Calculated properties

| Formula | Space group | Method | Result | measured |
|---|---|---|---|---|
| orthorhombic CaAgSb | Pnma | r²SCAN | total magnetic moment per atom 0.00 Bohr magnetons per atom | - |
| 2H-WTe2 | P63/mmc | r²SCAN with spin-orbit coupling | valence-band-edge spin splitting calculated with r²SCAN 0.000 meV; valence-band-edge Rashba constant calculated with r²SCAN 0.00 eV Å; CBM spin splitting (r2SCAN) 0.000 meV; Rashba coupling strength α_R at the bottom of the conduction band in r2SCAN 0.00 eV Å; ΔE_valley (VBM, r2SCAN) 0.000 meV | - |
| Cs2NbBr6 | I4/mmm | HSE06 | calculated band gap E_g 1.45 eV | - |
| cubic NpRh₂Sn | Fm3̄m | r²SCAN | mass density 12.45 g/cc; decomposition energy ΔE_d (compound minus competing phases) 49 meV/atom; cohesive energy per atom 5.26 eV per atom; Fermi-level density of states 1.00 per eV per atom | - |
| rhombohedral copper chromium disulfide (CuCrS₂) | R3m | r²SCAN+rVV10 | mean atomic volume 16.1 Å³ per atom | volume = 16.35 Å³/atom (300 K, diffraction) |
| monoclinic TlBaO₂Br | C2/m | HSE06 with spin-orbit coupling | HSE06 direct–fundamental gap difference including SOC 0.35 eV; HSE06 energy gap without minus with spin-orbit interaction 0.00 eV | - |
| hexagonal Li₇TmPt₂ | P6/mmm | r²SCAN | formation enthalpy -0.37 eV per atom | - |
| monoclinic cobalt metasilicate (CoSiO₃) | C2/c | r²SCAN+U | mean atomic volume 10.4 Å³ per atom | CoSiO3 (Pbca): volume = 10.62 Å³/atom (diffraction) |
| monoclinic UO₂(OH)₂·H₂O | Cc | r²SCAN+rVV10 | mass density 4.71 g/cc; cohesive energy per atom 4.86 eV per atom | UO3(H2O)2 (schoepite): density = 4.83 g/cm³ |
| cubic Yb₃SnN | Pm3̄m | r²SCAN | maximum local magnetic moment 0.33 μ_B; saturation magnetization 0.00 T; abs(P(E_F)) 0.0 %; min(E_non-FM) − E_FM -19 meV per magnetic atom | - |
| rhombohedral PdAlO₂ | R3̄m | r²SCAN | mass density 6.63 g/cc; decomposition energy ΔE_d (compound minus competing phases) -11 meV/atom; cohesive energy per atom 5.57 eV per atom; Fermi-level density of states 0.11 per eV per atom | - |
| orthorhombic Y₂MgS₄ | Cmc2₁ | r²SCAN | formation enthalpy -2.18 eV per atom | - |
| TiNiP | P-62m | r²SCAN | mass density 6.15 g/cc; decomposition energy ΔE_d (compound minus competing phases) 41 meV/atom; cohesive energy per atom 5.33 eV per atom; Fermi-level density of states 0.57 per eV per atom | - |
| tetragonal lithium tetrafluoroborate (LiBF₄) | I4₁/amd | PBE | formation enthalpy -2.91 eV per atom | LiBF4 (P3121): formation enthalpy = -1843 kJ/mol (298.15 K, National Bureau of Standards critical evaluation of thermochemical measurements) |
| monoclinic chromium diphosphide (CrP₂) | C2/m | r²SCAN | formation enthalpy -0.35 eV per atom | - |
| trigonal Fe₉MoO₁₆ | P3m1 | r²SCAN+U | total magnetic moment per atom 0.54 Bohr magnetons per atom | - |